As measured, unstrained SiC (R3m) has a volume of 10.33 Å³/atom (diffraction). Within r²SCAN, 4H-silicon carbide (biaxial ε∥ = -1.6%, (0001) plane) is found to have a mean atomic volume of 10 Å3/atom.

rhombohedral cadmium metagermanate (CdGeO3) (R-3c, #167) ((0001) biaxial strain, ε∥ = +2%, ε⊥ = 0) was studied in r²SCAN, where its directional harmonic mean hole mass ⟨1/mh*⟩⁻¹ equals 2.061 m₀, its energy relative to the unstrained structure equals 13.66 meV per atom and its ⟨σ∥⟩ (tension positive) equals 10.42 GPa.

Within PBE+D3(BJ), trigonal NbSSe3Ta (P3m1, #156) (biaxial ε∥ = +1.5%, (0001) plane) is found to have a mean atomic volume of 21 Å3/atom.

Within PBE+D3, matlockite-type BaFI ([100] axis strained uniaxially by -0.8%) is found to have a computed direct band gap of 3.855 eV.